First-principles data

1. MnSiN2 (Pna21), +1% biaxial strain in the (010) plane: DFT-PBEsol effective mass of electrons 3.28 m_e
2. Hf2 O6 Ti1 (No. 139): DFT-PBEsol mean atomic volume 10.1 Å^3/atom
3. Cd1 Mg4 S5 (No. 160): PET-MAD-S 1.6 (machine-learned potential) isotropic shear modulus μ (Hill approximation) 19.22 GPa, Hill Young's modulus EH 51.95 GPa, elastic stiffness constant C11 86.13 GPa, elastic stiffness constant C12 49.18 GPa, elastic stiffness constant C13 40.19 GPa, elastic stiffness constant C33 93.58 GPa
4. Cd1 La1 Li1 P2 (No. 47): DFT-r2SCAN (remark: doubtful) electronic density of states near the Fermi level (within about 0.2 eV) 0.236 states/eV per atom
5. S3 Se5 Sn3 Zr1 (No. 156): r²SCAN+rVV10 hole effective mass mh* harmonically averaged over directions 0.848 m_e
6. Al2PAs (R3m), +1% biaxial strain in the (0001) plane, other dimensions held: DFT-PBEsol ⟨dNN⟩ 2.406 angstrom, minimum distance from Al to its nearest neighbors 2.379 angstrom, longest Al bond length in the first coordination shell 2.466 angstrom
7. Mo3 Pt1 (No. 221): PET-OMat-S (machine-learned potential) mean atomic volume 15.6 Å^3/atom [experimental value: Mo3 Pt1 (Pm-3n): volume 15.50 Å³/atom (diffraction)]
8. Au2 Ba2 C1 S1 (No. 187), constrained to the Ba2Ag2CS lattice: r²SCAN+rVV10 electronic density of states near the Fermi level (within about 0.2 eV) 0.171 states/eV per atom
9. zirconium thallium carbide MAX phase, biaxially strained by +3% in the (11-20) plane: DFT-PBEsol cell parameter a 3.405 angstrom, unit-cell edge length c 15.31 angstrom, density 8.808 g/cc, ⟨dNN⟩ 2.525 angstrom, minimum distance from C to its nearest neighbors 2.285 angstrom, longest C bond length in the first coordination shell 2.334 angstrom [experimental value: unstrained Zr2TlC (Cr2AlC type (H-phase), P63/mmc): a = 3.36, c = 14.79 Å; unstrained Zr2TlC (M2AX (211 MAX phase), P63/mmc): density 9.17 g/cm³ (theoretical density from lattice parameters)]
10. Nb5 P6 (No. 193): optB88-vdW electronic density of states near the Fermi level (within about 0.4 eV) 0.458 states/eV per atom
11. Ag1 Ca2 Sn1 (No. 38): revPBE (remark: doubtful: the k-mesh, or the interpolation on it, may be too coarse) electronic density of states near the Fermi level (within about 0.2 eV) 0.538 states/eV per atom, average Fermi velocity 4.310 10⁵ m/s
12. Al1 Lu1 O6 Sc2 (No. 146): DFT-PBE mean atomic volume 11.6 Å^3/atom
13. ZrC (P63/mmc): optB86b-vdW mean atomic volume 15.3 Å^3/atom [experimental value: ZrC (Fm-3m): volume 12.98 Å³/atom (298 K, diffraction)]
14. Mo1 O12 W3 (No. 25), under uniaxial strain of -1.5% in the [001] direction: DFT-PBEsol mean atomic volume 13.8 Å^3/atom
15. GaAlN2 (P4/mmm): MACE-MPA-0 (machine-learned potential) heat of formation -0.60 eV per atom
16. CsNiP3O9 (R3): DFT-PBE (remark: doubtful) calculated E_gap 1.50 eV
17. RuSe2 (P42/mnm): DFT-PBEsol density 7.236 g/cc, ⟨dNN⟩ 2.425 angstrom, cell parameter a 5.575 angstrom, unit-cell edge length c 3.825 angstrom, mean distance between the selenium site and the 3 closest atoms 2.436 angstrom [experimental value: RuSe2 (pyrite, Pa-3): density 8.25 g/cm³]
18. MgPbO2 (P4/nmm): PET-OMAD-S (machine-learned potential) mean atomic volume 17.8 Å^3/atom
19. carbon (No. 148): DFT-HSE06 calculated smallest valence-to-conduction band gap at the same k-point 6.029 eV [experimental value: C (diamond, Fd-3m): smallest direct gap 7.3 eV (298 K)]
20. Bi1 S3 Sb2 (No. 156): revPBE+D3(BJ) (remark: doubtful: it includes the strain energy of another functional's geometry) heat of formation -0.38 eV per atom
21. Mo1 N2 V1 (No. 123): DFT-PBEsol density 7.845 g/cc, ⟨dNN⟩ 2.099 angstrom, cell parameter a 2.968 angstrom, unit-cell edge length c 4.202 angstrom, mean distance between the vanadium site and the 6 closest atoms 2.100 angstrom
22. Ir3 Mn1 (No. 63), (001) plane strained biaxially by +2%, remaining dimensions unchanged: DFT-PBEsol magnetic moment per atom 0.00 μ_B/atom
23. Ge1 O4 Si1 (No. 14), under uniaxial strain of +1.5% in the [001] direction: rigid-ion Morse (force field) E_strained − E_unstrained 2.165 meV/atom, stress along the uniaxial loading direction (positive for tension) 5.256 GPa
24. As1 Br1 Mo1 (No. 160): DFT (LDA) calculated E_gap 0.40 eV
25. Pd1 Pt1 S1 Se3 (No. 4): rev-vdW-DF2 mean atomic volume 21.7 Å^3/atom
26. Ta2Nb3C5 (C2/m), on the lattice of Ta2Nb3N5: DFT-r2SCAN ⟨dNN⟩ 2.182 angstrom, mean distance between the carbon site and the 6 closest atoms 2.209 angstrom
27. rutile (titania), biaxially strained by -2% in the (001) plane: GFN1-xTB (tight binding) mean atomic volume 9.0 Å^3/atom [experimental value: unstrained TiO2 (P42/mnm): volume 10.39 Å³/atom (diffraction)]
28. Nb1 Se4 W1 (No. 164), constrained to the NbWS4 lattice: DFT-PBEsol calculated E_gap 0.00 eV
29. scheelite SrWO4 (I41/a), at 8 GPa: DFT-PBE mean atomic volume 13.8 Å^3/atom
30. Cd1 Se1 Te1 Zn1 (No. 160), under uniaxial strain of +1.5% in the [1-100] direction: Stillinger-Weber (force field) E_strained − E_unstrained 1.306 meV/atom, stress along the uniaxial loading direction (positive for tension) 1.002 GPa
31. CdCuGeSiO6 (R3): r²SCAN+rVV10 magnetic moment per atom 0.10 μ_B/atom
32. Co2 Ni1 Si4 Ti2 (No. 156): DFT-PBE electronic density of states near the Fermi level (within about 0.2 eV) 0.495 states/eV per atom